Computed values

Compound, Symmetry, System, Method, Remark, Result, measured
In2GaAl3N6, P3m1, -, r2SCAN meta-GGA, -, direction-averaged hole mass mh (harmonic mean) 0.619 m_0, -
In2SeS, -, ultrathin sheet, DFT-LDA, -, direction-averaged hole mass mh (harmonic mean) 3.212 m_0, -
KLaHfTiO6, Pmm2, -, GGA-PBEsol, doubtful, direction-averaged hole mass mh (harmonic mean) 1.814 m_0, -
GaAl3O6, Cm, "+1.6% uniaxial deformation along [001], cell otherwise fixed", PW91, -, direction-averaged hole mass mh (harmonic mean) 3.528 m_0; strain energy 2.726 meV per atom; axial stress under uniaxial loading (tensile positive) 5.335 GPa, -
Ba3ZrTi2O9, P-3m1, applied [0001]–[1-100] shear of +4.5%, GGA-PBE, -, direction-averaged hole mass mh (harmonic mean) 1.183 m_0; strain energy 8.746 meV per atom; shearing stress (τ) 4.541 GPa, -
SnO, Pmn2_1, (010) in-plane biaxial strain of -1%, r2SCAN+rVV10, -, direction-averaged hole mass mh (harmonic mean) 0.751 m_0; strain energy 0.969 meV per atom; average in-plane stress (tensile positive) -0.840 GPa, -
GaAl3N4, Cm, (001) in-plane biaxial strain of -1.5%, GGA-PBEsol, -, direction-averaged hole mass mh (harmonic mean) 0.664 m_0; strain energy 6.035 meV per atom; average in-plane stress (tensile positive) -6.023 GPa, -
ZrHf2S6, -, sheet, GGA-PBEsol, -, direction-averaged hole mass mh (harmonic mean) 0.239 m_0, -
rh-In2O3, -, uniaxially strained by -3% along [0001], GGA-PBEsol, doubtful, direction-averaged hole mass mh (harmonic mean) 2.682 m_0, -
h-BN, P6_3/mmc, (0001) in-plane biaxial strain of +2%, DFT-LDA, doubtful, direction-averaged hole mass mh (harmonic mean) 0.941 m_0, -
Li2TiWO6, P4/mmm, -, r2SCAN+rVV10, doubtful, direction-averaged hole mass mh (harmonic mean) 1.374 m_0, -
ScInN2, C2/m, (001) in-plane biaxial strain of -2.25%, r2SCAN meta-GGA, -, direction-averaged hole mass mh (harmonic mean) 0.538 m_0, -
Li2PbTiO4, I-4m2, pressurized to 4 GPa, LDA+U, -, direction-averaged hole mass mh (harmonic mean) 0.620 m_0, -
Ga3PAs2, Cc, +2.25% biaxial (010) strain at constant perpendicular cell length, DFT-LDA, -, direction-averaged hole mass mh (harmonic mean) 0.080 m_0; strain energy 12.63 meV per atom; average in-plane stress (tensile positive) 4.020 GPa, -
MgZn3O4, Pmm2, (001) in-plane biaxial strain of +1.5%, SCAN, doubtful, direction-averaged hole mass mh (harmonic mean) 0.736 m_0, -
BaSrF2Cl2, Imma, uniaxially strained by +1% along [010], r2SCAN+D4, -, direction-averaged hole mass mh (harmonic mean) 1.605 m_0, -
Rb2Ca2Cl5Br, Cmmm, -, GGA-PBEsol, doubtful, direction-averaged hole mass mh (harmonic mean) 1.570 m_0, -
Cu3TeS3Cl, R3m, (10-10) in-plane biaxial strain of -2.4%, GGA-PBE, doubtful, direction-averaged hole mass mh (harmonic mean) 1.025 m_0, -
YSc2GaN4, Cm, -, GLLB-SC, -, direction-averaged hole mass mh (harmonic mean) 0.625 m_0, -
YAlInN3, P3m1, -, DFT-LDA, -, direction-averaged hole mass mh (harmonic mean) 0.682 m_0, -
LaScO3, R-3c, pressurized to 4 GPa, GGA-PBE, -, direction-averaged hole mass mh (harmonic mean) 0.830 m_0, -
In4Se3S, -, "ultrathin sheet, in-plane strain: +0.8%, biaxial", r2SCAN meta-GGA, doubtful, direction-averaged hole mass mh (harmonic mean) 5.064 m_0, -
orthorhombic CsPbBr3, -, -, DFT-LDA, -, direction-averaged hole mass mh (harmonic mean) 1.296 m_0, hole mass 0.26 m_e (angle-resolved photoelectron spectroscopy)
Ti2N2O, Cmc21, +2% uniaxial strain along [100], LDA+U, doubtful, direction-averaged hole mass mh (harmonic mean) 2.226 m_0, -
GeBiSbS4, R3m, -, rVV10, doubtful: the gap is so narrow that the bands may be inverted, direction-averaged hole mass mh (harmonic mean) 0.595 m_0, -
Ta2O5, Pmm2, -, GGA-PBEsol, -, direction-averaged hole mass mh (harmonic mean) 1.839 m_0, -
BaPb2Sn3O9, P4/mmm, (001) in-plane biaxial strain of +2%, GGA-PBE, doubtful, direction-averaged hole mass mh (harmonic mean) 1.661 m_0; strain energy 9.010 meV per atom, -
Ga2AlP2Sb, Imm2, (001) in-plane biaxial strain of -2.25%, GGA-PBEsol, doubtful, direction-averaged hole mass mh (harmonic mean) 0.191 m_0, -
Y2GeSiO7, Cm, +1.5% uniaxial strain along [001], r2SCAN meta-GGA, doubtful, direction-averaged hole mass mh (harmonic mean) 3.402 m_0, -
In4YAl3N8, Cm, -, DFT-LDA, doubtful, direction-averaged hole mass mh (harmonic mean) 0.477 m_0, -
Ga2SeS, P-6m2, -, GLLB-SC, -, direction-averaged hole mass mh (harmonic mean) 0.366 m_0, -
Na4AuCuP2, C2/m, (100) in-plane biaxial strain of +3%, GGA-PBE, -, direction-averaged hole mass mh (harmonic mean) 0.485 m_0; strain energy 5.750 meV per atom; average in-plane stress (tensile positive) 1.446 GPa, -